InAl$_5$As$_4$P$_2$ (P3m1, No. 156)
functional: hybrid DFT (HSE06)
calculated bandgap: 2.20 eV

ordered ScNbSn$_{0.25}$Ge$_{0.75}$ (I4mm, No. 107)
functional: AM05
calculated bandgap: 0.00 eV

ZnGa2SnN4 (I-4)
functional: hybrid DFT (HSE06)
calculated bandgap: 1.95 eV

CdHgTe2 (Pmn21)
functional: HISS+SOC
calculated bandgap: 0.65 eV

Al3Cu3NbTa (P4mm), +1.5% biaxial strain in the (001) plane
functional: HSEsol
calculated bandgap: 0.00 eV

ordered Ba$_{0.5}$Sr$_{0.5}$HfO$_3$ (R3, No. 146), at a pressure of 2.5 GPa
functional: DD-r2SCANH
calculated bandgap: 7.34 eV

BaZrN2 (P4/nmm), at 8 GPa
functional: hybrid DFT (HSE06)
calculated bandgap: 1.97 eV
measured: BaZrN2 (P4/nmm) at ambient pressure: band gap = 1.97 eV (polycrystal, optical absorption edge)

BeZn$_3$SeTe$_3$ (Cm, No. 8)
functional: r2SCAN+SOC
calculated bandgap: 1.32 eV

Y$_2$Zn$_3$Al (Cm, No. 8)
functional: DFT-LDA
calculated bandgap: 0.00 eV

ordered Cd$_{0.5}$Hg$_{0.5}$S$_{0.5}$Te$_{0.5}$ (Pmm2, No. 25)
functional: DFT (PBEsol)
calculated bandgap: 0.00 eV

Fr$_2$AgYBr$_2$Cl$_4$ (I4/mmm, No. 139)
functional: HISS
calculated bandgap: 5.55 eV

CsNbS$_3$ (Amm2, No. 38)
functional: hybrid DFT (HSE06)
calculated bandgap: 1.72 eV

YScC (P2/m, No. 10)
functional: MS-B86bl
calculated bandgap: 0.00 eV

GaAlBP3 (Imm2)
functional: M06
calculated bandgap: 2.35 eV

ordered AlP$_{0.5}$As$_{0.25}$Sb$_{0.25}$ (Amm2, No. 38), under biaxial strain of +0.75% in the (001) plane
functional: M06-2X
calculated bandgap: 3.37 eV

CSi$_7$ (Pm, No. 6)
functional: DFT-LDA
calculated bandgap: 0.00 eV

CaNi$_2$Zn$_2$ (I4/mmm, No. 139)
functional: hybrid DFT (HSE06)
calculated bandgap: 0.00 eV

Sc$_2$Sb (P4/nmm, No. 129)
functional: HSEsol
calculated bandgap: 0.00 eV

In$_5$GaAs$_6$ (P3m1, No. 156)
functional: B3PW91
calculated bandgap: 0.62 eV

NaLiTiTeO$_6$ (R3, No. 146)
functional: hybrid DFT (HSE06)
calculated bandgap: 4.53 eV

chalcopyrite AgGaSe$_2$, under uniaxial strain of +0.8% in the [110] direction
functional: GW (G0W0 from HSE06)
calculated bandgap: 1.69 eV
measured: unstrained AgGaSe2 (I-42d): band gap = 1.7 eV (optical absorption edge)

Hf2Ti2N3 (I4/mmm)
functional: DFT (r2SCAN)
calculated bandgap: 0.00 eV

HfMoN$_2$ (P312, No. 149)
functional: optB88-vdW
calculated bandgap: 0.00 eV

Hf$_3$N$_2$ (R3m, No. 160)
functional: hybrid DFT (HSE06)
calculated bandgap: 0.00 eV

ordered In$_{0.2}$Al$_{0.8}$P$_{0.8}$As$_{0.2}$ (R3m, No. 160), under uniaxial strain of -1% in the [1$\bar{1}$00] direction
functional: optB86b-vdW
calculated bandgap: 1.13 eV

TaAgZn$_2$ (P4mm, No. 99)
functional: hybrid DFT (HSE06)
calculated bandgap: 0.00 eV

ordered Sn$_{0.125}$Ge$_{0.25}$Si$_{0.625}$ (P$\bar{4}$2m, No. 111), under uniaxial strain of +2% in the [001] direction
functional: r2SCAN0
calculated bandgap: 1.45 eV

ZrSe2Cl2 (P-1)
functional: r2SCAN+D3(BJ)
calculated bandgap: 1.56 eV

cubic perovskite SrSiO$_3$
functional: AM05
calculated bandgap: 2.83 eV

Ge5SSeTe3 (Cm), +1% biaxial strain in the (001) plane
functional: DFT (r2SCAN)
calculated bandgap: 0.52 eV

Ge$_3$Si$_{11}$ (R3m, No. 160)
functional: hybrid DFT (HSE06)
calculated bandgap: 1.09 eV

Mn$_6$Zn$_2$CN (Fm$\bar{3}$m, No. 225)
functional: hybrid DFT (HSE06)
calculated bandgap: 0.00 eV